DFT results

According to PET-MAD-S 1.6+D3(BJ) (machine-learned potential), indium mononitride (biaxial ε<sub>∥</sub> = -2.25%, (10-10) plane) has a volume of 15.0 Å³ per atom. As measured, unstrained InN (P63mc) has a volume of 15.39 Å³/atom (diffraction).

According to PET-OMat-S (machine-learned potential), PtFeCo3Ni3 (P4mm) (-0.5% biaxial strain in the (001) plane) has a volume of 11.6 Å³ per atom.

According to GFN1-xTB (tight binding), HfSi<sub>4</sub>C<sub>5</sub> (R3m) has a volume of 12.2 Å³ per atom.

According to PBE, CoNi4Si10 (R-3m) (-1% uniaxial strain along [0001]) has a volume of 13.2 Å³ per atom.

At the CHGNet 0.3.0 (machine-learned potential) level, red copper oxide (Pn-3m) (biaxial ε<sub>∥</sub> = +1.6%, (001) plane) shows a volume of 13.1 Å³ per atom. Measurements on unstrained Cu2O (Pn-3m) find a volume of 12.96 Å³/atom (diffraction).

At the optB88-vdW level, BiSbSe<sub>3</sub> (P2<sub>1</sub>/m) shows a volume of 29.5 Å³ per atom.

According to MACE-MPA-0 (machine-learned potential), monoclinic Cr<sub>3</sub>Te<sub>4</sub> has a volume of 24.9 Å³ per atom.

At the bond-order (force field) level, CdZnTe2 (P3m1) shows a volume of 30.7 Å³ per atom.

At the PET-OMAD-S (machine-learned potential) level, ordered TaSi<sub>0.75</sub>Ge<sub>0.25</sub> (Pmmm) shows a volume of 15.7 Å³ per atom.

At the PBE+D3 level, T′-lanthanum copper oxide (I4/mmm) (uniaxially strained by +0.5% along [100]) shows a volume of 14.5 Å³ per atom. Experimentally, unstrained La2CuO4 (Cmce) has a volume of 13.58 Å³/atom (diffraction).

At the PET-MAD-S 1.6 (machine-learned potential) level, Zn<sub>6</sub>VTi (P4/mmm) (uniaxially strained by +1.5% along [110]) shows a volume of 14.1 Å³ per atom.

At the PET-MAD-S 1.6 (machine-learned potential) level, Mg14SnSb (Amm2) (-1.2% biaxial strain in the (001) plane) (remark: doubtful: it relaxed to a cell whose proportions differ from the given one's by over 8%) shows a volume of 22.6 Å³ per atom.

At the PBE level, MgSnSTe (P4/mmm) (at 1 GPa) shows a volume of 25.6 Å³ per atom.

According to r²SCAN, Ga<sub>2</sub>In<sub>2</sub>P<sub>3</sub>As (R3m) has a volume of 23.6 Å³ per atom.

At the r²SCAN level, ordered Ta<sub>0.4</sub>Nb<sub>0.6</sub>P (C2/m) shows a volume of 16.3 Å³ per atom.

At the rigid-ion Morse (force field) level, Ge2SnSiO8 (Immm) (-1.6% biaxial strain in the (010) plane) shows a volume of 9.6 Å³ per atom.

At the PBEsol level, SrCaMg4 (P63mc) (-4.5% biaxial strain in the (0001) plane) shows a volume of 27.4 Å³ per atom.

At the CHGNet 0.3.0 (machine-learned potential) level, TiK4CO6 (C2) (remark: doubtful) shows a volume of 17.3 Å³ per atom.

At the PBEsol level, GaSc<sub>4</sub>YN<sub>6</sub> (P4mm) shows a volume of 11.6 Å³ per atom.

At the PBEsol level, Ti<sub>3</sub>C<sub>2</sub>Ge MAX phase (at 4.5 GPa) shows a volume of 11.7 Å³ per atom.

At the r²SCAN level, Al<sub>2</sub>BiLuO<sub>6</sub> (Fm-3m) (at 6 GPa) shows a volume of 9.9 Å³ per atom.

According to SevenNet-0 (machine-learned potential), VP2O7 (P21) (-1.2% biaxial strain in the (100) plane) has a volume of 13.0 Å³ per atom. Experiment gives unstrained VP2O7 (P21) a volume of 12.38 Å³/atom (diffraction).

At the GFN1-xTB (tight binding) level, NbSSe (P-6m2) (P-6m2-ordered, unlike-pair fraction 30%) shows a volume of 16.5 Å³ per atom.

At the vdW-DF-cx level, ordered ZnS<sub>0.5</sub>Se<sub>0.5</sub> (R3m) shows a volume of 21.1 Å³ per atom.

At the PBEsol level, HfSnO4 (P21/m) (-1% biaxial strain in the (010) plane) shows a volume of 11.4 Å³ per atom.

According to PBE, GaInPAs (R3m) (biaxial ε<sub>∥</sub> = -2%, (0001) plane) has a volume of 24.3 Å³ per atom.

At the PBE+U level, Tl5MnO4 (Pmn21) shows a volume of 26.1 Å³ per atom.

According to PBE+D3(BJ), SbBiSeTe<sub>2</sub> (R3m) has a volume of 30.7 Å³ per atom.

According to PBEsol, ordered In<sub>0.5</sub>Ga<sub>1.5</sub>O<sub>3</sub> (R32) has a volume of 10.5 Å³ per atom.

According to PBEsol, Sn<sub>3</sub>Mg<sub>5</sub>Na<sub>2</sub> (I4/mmm) has a volume of 25.5 Å³ per atom.

At the PBEsol level, HfSi<sub>2</sub>C<sub>3</sub> (P3m1) shows a volume of 12.7 Å³ per atom.

At the PBEsol level, ordered Sn0.5Ge0.5TiO4 (#47) (ε_[001] = -0.8%, uniaxial) shows a volume of 10.5 Å³ per atom.